Calculated properties

YHfSi in P4/nmm | r²SCAN | cell volume per atom: 22 Å³ per atom
eta-carbide W$_{3}$Mn$_{3}$C | r²SCAN | cell volume per atom: 13 Å³ per atom
LiHCl$_{2}$ in Pmn2$_{1}$ | r²SCAN | cell volume per atom: 17 Å³ per atom
KAlTe$_{2}$ in C2/c | r²SCAN+rVV10 | cell volume per atom: 35 Å³ per atom
RbGaO$_{2}$ in Pna2$_{1}$ | r²SCAN | cell volume per atom: 16 Å³ per atom
NaClO$_{2}$ in C2/c | r²SCAN | cell volume per atom: 15 Å³ per atom
Cd$_{3}$MnSe$_{4}$ in P3m1 | r²SCAN+rVV10 | cell volume per atom: 27 Å³ per atom
Rb$_{2}$BaCeO$_{4}$ in C2/m | r²SCAN | cell volume per atom: 20 Å³ per atom
NaCu$_{2}$NbS$_{4}$ in Ama2 | r²SCAN | cell volume per atom: 24 Å³ per atom; vs lab value: volume 23.76 Å³/atom (293 K, diffraction)
BaCaN in R3m | r²SCAN | cell volume per atom: 29 Å³ per atom
CaAlSnN$_{3}$ in R3m | r²SCAN | cell volume per atom: 12 Å³ per atom
BaMg2In2 in I4/mmm | r²SCAN+rVV10 | cell volume per atom: 29 Å³ per atom
NaNbMoO$_{6}$ in P2$_{1}$ | r²SCANh | cell volume per atom: 13 Å³ per atom
CaMgNiAl2Si in Cmcm | r²SCAN | cell volume per atom: 18 Å³ per atom
CdSeO$_{3}$ in R-3 | r²SCAN+rVV10 | cell volume per atom: 15 Å³ per atom; vs lab value: CdSeO3 (Pnma): volume 13.43 Å³/atom (298 K, diffraction)
B2S2O9 in C2 | r²SCAN+rVV10 | cell volume per atom: 10 Å³ per atom
ThIrAl in P-62m | r²SCAN | cell volume per atom: 21 Å³ per atom
KInS$_{2}$ in R-3m | HSE06+D3 | cell volume per atom: 23 Å³ per atom; vs lab value: KInS2 (C2/c): volume 27.91 Å³/atom (diffraction)
LiGaS$_{2}$ in Pna2$_{1}$ | r²SCAN | cell volume per atom: 20 Å³ per atom; vs lab value: volume 19.90 Å³/atom (diffraction)
Sm$_{3}$AgSiSe$_{4}$S$_{3}$ in P6$_{3}$ | r²SCAN+rVV10 | cell volume per atom: 23 Å³ per atom
ordered LiCd$_{0.5}$Zn$_{0.5}$ in F-43m | r²SCAN+rVV10 | cell volume per atom: 16 Å³ per atom
BaAgO$_{2}$ in P4/mmm | GGA-PBEsol | cell volume per atom: 16 Å³ per atom
Ba$_{2}$Ga$_{2}$I in P6$_{3}$/mmc | r²SCAN+rVV10 | cell volume per atom: 34 Å³ per atom
Al3PS3 in Pmm2 | HSE | cell volume per atom: 22 Å³ per atom
BaBi2Ta2O9 in I4/mmm | r²SCAN | cell volume per atom: 14 Å³ per atom; vs lab value: volume 14.09 Å³/atom (diffraction)
Pt$_{4}$CuGaGe in P4/mmm | r²SCAN | cell volume per atom: 15 Å³ per atom
K$_{2}$Na$_{2}$Ag$_{2}$Se$_{3}$ in I4mm | HSE | cell volume per atom: 26 Å³ per atom
W$_{2}$Os$_{5}$BeB$_{2}$ in P4/mbm | r²SCAN | cell volume per atom: 12 Å³ per atom
CaPt$_{2}$P$_{2}$ in I4/mmm | r²SCAN | cell volume per atom: 17 Å³ per atom
SrNi$_{2}$As$_{2}$ in I4/mmm | GGA-PBEsol | cell volume per atom: 17 Å³ per atom
PbCu2O2 in C2/c | r²SCAN | cell volume per atom: 15 Å³ per atom; vs lab value: volume 15.08 Å³/atom (diffraction)
RbBiCr$_{2}$O$_{8}$ in C2/m | r²SCAN+rVV10 | cell volume per atom: 17 Å³ per atom; vs lab value: RbBiCr2O8 (Pnna): volume 15.76 Å³/atom (293 K, diffraction)